| formula | space group | case | theory | remark | result | measured |
|---|---|---|---|---|---|---|
| ordered Cd0.75Mg0.25Se0.25Te0.75 | Pmm2, #25 | - | GGA-PBEsol | without LO-TO splitting | highest-frequency Γ mode without LO–TO splitting 255 cm⁻¹ | - |
| CoFeGaV | F-43m, #216 | +1.6% biaxial strain in the (001) plane, other dimensions held | SCAN | doubtful | magnetization M 0.3 μB/atom | - |
| CuInNi2 | Fm-3m, #225 | - | r²SCAN | - | theoretical density 9.502 g/cm3; average nearest-neighbour interatomic distance 2.560 angstrom; unit cell dimension a 5.913 angstrom; shortest Ni nearest-neighbor distance 2.560 angstrom | - |
| AlCaH6Na | F-43m, #216 | on the lattice of NaSrAlH6 | r²SCAN | without LO-TO splitting | highest-frequency Γ mode without LO–TO splitting 1568 cm⁻¹ | - |
| AlO4W | Cmmm, #65 | +1% biaxial strain in the (001) plane | r²SCAN | without LO-TO splitting | highest-frequency Γ mode without LO–TO splitting 867 cm⁻¹ | - |
| α-anhydrous cadmium sulfate | - | - | HSE | - | calculated electronic band gap 5.2 eV | - |
| ordered Sc0.625In0.375N | Pmmm, #47 | - | GGA-PBEsol | without LO-TO splitting | highest-frequency Γ mode without LO–TO splitting 610 cm⁻¹ | - |
| CsCuO | Cmcm, #63 | - | HSE | - | volume per atom 27 Å³ per atom | volume = 25.60 Å³/atom (diffraction) |
| Mo2NbW | Ama2, #40 | - | AM05 | - | D(E) averaged from about 0.4 eV below to about 0.4 eV above E_F 0.747 states/eV per atom | - |
| AsBiLu2 | R-3m, #166 | -1.2% biaxial strain in the (0001) plane | HISS | - | min. optical phonon freq. at Γ (imag. as negative) 86.67 cm⁻¹ | - |
| AgGa2SbTe2 | I-4m2, #119 | - | LDA | - | volume per atom 29 Å³ per atom | - |
| ordered Cd0.75Zn0.25S0.75Te0.25 | Pm, #6 | -0.5% biaxial strain in the (010) plane | GGA-PBEsol | - | min. optical phonon freq. at Γ (imag. as negative) 40.04 cm⁻¹ | - |
| CoMg5 | P4/mmm, #123 | - | r²SCAN | - | D(E) averaged from about 0.2 eV below to about 0.2 eV above E_F 0.397 states/eV per atom; unscreened plasma energy averaged over polarisation directions 5.474 eV; intraband plasma frequency ω_p (E ∥ ab) 5.350 eV; free-carrier plasma energy in the c direction 5.713 eV; orientation-averaged ρλ product 13.03 10⁻¹⁶ Ω m²; basal-plane ρλ 14.14 10⁻¹⁶ Ω m² | - |
| Ag2BiSbSe4 | P2/m, #10 | - | GGA-PBEsol | - | K_0 70 GPa | - |
| ordered Mg0.5Cd0.5Se | P-4m2, #115 | - | CAM-B3LYP | - | calculated electronic band gap 5.0 eV | - |
| Br4I2K2LiSc | I4/m, #87 | -0.75% biaxial strain in the (110) plane | r²SCAN | - | calculated E_g (direct) 3.214 eV | - |
| Bi2Cu2O2SSe | P4mm, #99 | - | HSE | - | calculated electronic band gap 1.3 eV | BiCuOS0.5Se0.5 (alloy, P4/nmm): band gap = 0.89 eV (infrared diffuse reflectance) |
| IrTa2W2 | I4/mmm, #139 | - | PET-OMat-S (machine-learned potential) | - | min. optical phonon freq. at Γ (imag. as negative) 92.96 cm⁻¹ | - |
| Al4In2N3P3 | P3m1, #156 | - | GGA-PBEsol | - | Hill-averaged shear modulus G_H 45.77 GPa; Hill-averaged Young's modulus 120.2 GPa; C11 167.5 GPa; C12 78.53 GPa; C13 66.60 GPa; C33 211.4 GPa | - |
| AsCu3S4 | P-43m, #215 | -1% uniaxial strain along [110] | HISS | doubtful | calculated E_g (direct) 1.452 eV | unstrained AsCu3S4 (Pmn21): smallest direct gap = 1.44 eV (optical and photocurrent spectra) |
| AgAuIn2Pd | P3m1, #156 | on the lattice of NiAuAgIn2 | HISS | - | calculated electronic band gap 0.0 eV | - |
| Ba3PbSbSe2Br | Immm | - | GGA-PBEsol | - | formation enthalpy -1.5 eV per atom | - |
| 10H-zinc monosulfide | P6_3mc, #186 | -0.75% biaxial strain in the (11-20) plane | LDA | - | volume per atom 19 Å³ per atom | unstrained ZnS (10-layer polytype, P63mc): volume = 19.76 Å³/atom (diffraction) |
| ecandrewsite (zinc metatitanate) | - | +1.2% biaxial strain in the (0001) plane | HSE | - | calculated E_g (direct) 4.776 eV | unstrained ZnTiO3 (R-3): band gap = 3.1 eV |
| ordered Ba0.5Sr0.5MoO4 | Pm, #6 | -1.6% biaxial strain in the (100) plane | r²SCAN | - | calculated E_g (direct) 4.342 eV | Ba0.5Sr0.5MoO4 (alloy, I41/a): band gap = 4.71 eV (nanostructure, UV-visible absorption) |
| NiAl | Pmmn | - | optB88-vdW | - | calculated electronic band gap 0.0 eV | NiAl (CsCl structure, Pm-3m): band gap = 0 eV (metallic, no gap) |
| Al2CaNi2Pt | Cmmm, #65 | - | r²SCAN | - | average distance between Pt and its 8 nearest neighbours 2.623 angstrom | - |
| OSc2Ti6 | P-3m1, #164 | - | HSE | - | formation enthalpy -0.6 eV per atom | - |
| CrGa4 | Im-3m, #229 | - | LDA | - | formation enthalpy -0.2 eV per atom | - |
| CoMnNiPt | Pmmm, #47 | +1.5% biaxial strain in the (001) plane, other dimensions held | optB86b-vdW | - | D(E) averaged from about 0.2 eV below to about 0.2 eV above E_F 1.292 states/eV per atom; average Fermi velocity 2.451 10⁵ m/s; spin polarization near the Fermi level 19.26 %; maximum local spin moment 2.997 μ_B; strain energy 7.578 meV per atom; average of the two in-plane principal stresses (tension taken as positive) 6.146 GPa | - |
| Cd2Sc3InO8 | R-3m | -3.6% biaxial strain in the (0001) plane | rev-vdW-DF2 | - | calculated E_g (direct) 2.489 eV | - |
| TaW4 | I4/m, #87 | - | HISS | - | calculated electronic band gap 0.0 eV | - |